Calculated properties

Sr2CuZn (space group R3m), +3.6% axial strain in the [11-20] direction | r²SCAN (remark: without LO-TO splitting) | highest-frequency Γ mode without LO–TO splitting 168 cm⁻¹
Ga3N2As (space group P3m1), +2% biaxial strain in the (10-10) plane, other dimensions held | HSE06 | N(E) within ~0.4 eV of EF 0.064 states/eV per atom | strain energy 10.72 meV/atom | mean in-plane stress (negative in compression) 5.626 GPa
ordered InP0.75Sb0.25 (space group Pmm2) | r²SCAN (remark: doubtful: the gap is so narrow that the bands may be inverted) | electron effective mass 0.04 m0
BeHg4SSe4 (space group R3m) | r²SCAN | lowest zone-center optical phonon frequency (negative if imaginary) 14.55 cm⁻¹
Hf2VPd2 (space group I4/mmm) | HSE06 | theoretical band gap 0.00 eV
ordered Cd0.25Hg0.25Zn0.5Se (space group I-4) | PBEsol | theoretical Eg^dir 0.370 eV
Pb3SnSTe3 (space group R3m) | HSE06 | electron effective mass 0.14 m0
TiAl2Si (space group Cmcm) | rev-vdW-DF2 | N(E) within ~0.2 eV of EF 0.318 states/eV per atom
TlAlMo2O8 (space group P-3m1) | PBEsol (remark: without LO-TO splitting) | highest-frequency Γ mode without LO–TO splitting 995 cm⁻¹
Cu2Au2Ag (space group C2/c) | HSE03 | V/N 15.5 Å³/atom
Sn3Ge8Si (space group P3m1), applied [11-20]–[0001] shear of +2.25% | r²SCAN | mean nearest-neighbor separation 2.496 Å | d_min(Sn–first shell) 2.582 Å | distance from Sn to its farthest first-shell neighbor 2.662 Å
MoCuZn (space group P4mm) | r²SCAN | bulk resistivity at room temperature 15.6 μΩ cm
SrSnS2 (space group R-3m), using the SrPbS2 cell parameters | HSE06 | theoretical Eg^dir 1.953 eV
Pd8Al (space group I4/mmm) | GFN1-xTB (tight binding) | Hill shear modulus 21.26 GPa | E_Hill 60.66 GPa | elastic constant C11 176.8 GPa | elastic constant C12 108.2 GPa | elastic constant C13 131.1 GPa | elastic constant C33 148.6 GPa
ordered In0.5Ga0.5BN2 (space group I-42m), biaxially strained by +0.8% in the (110) plane | PBEsol | strain energy 1.874 meV/atom | mean in-plane stress (negative in compression) 4.311 GPa
WCoRu (space group Imm2) | optB88-vdW | V/N 13.5 Å³/atom
Ni2Ir (space group P-6m2) | HISS (remark: doubtful: the cell isn't fully relaxed) | lowest zone-center optical phonon frequency (negative if imaginary) -278.5 cm⁻¹
RhCu3Ag (space group Cm) | MACE-MPA-0 (machine-learned potential) | bulk modulus B 132 GPa
Ta3AlB8 (space group P6/mmm) | LDA | N(E) within ~0.4 eV of EF 0.230 states/eV per atom
Ta5Mo (space group Cmmm) | r²SCAN | N(E) within ~0.4 eV of EF 1.112 states/eV per atom | largest normal-mode wavenumber at the simulation cell's Brillouin-zone center 194.2 cm⁻¹
CaMg2Ga2N4 (space group Cm) | PBEsol | static εr 17.7
MgAu2F8 (space group C2/m), -3% biaxial strain in the (001) plane | r2SCAN+D3(BJ) | V/N 13.0 Å³/atom; vs experimental value: unstrained MgAu2F8 (P21/c): volume 14.02 Å³/atom (diffraction)
Hf2W3Pt (space group R-3m) | HSE06 | N(E) within ~0.2 eV of EF 0.603 states/eV per atom | Hill shear modulus 93.05 GPa | E_Hill 246.6 GPa | elastic constant C11 377.5 GPa | elastic constant C12 187.8 GPa | elastic constant C13 141.6 GPa
Co2AlNi2 (space group C2/m) | PBEsol+SOC | N(E) within ~0.2 eV of EF 1.112 states/eV per atom | largest on-site spin moment 1.284 Bohr magnetons | magnitude of the largest atomic orbital magnetic moment 0.070 Bohr magnetons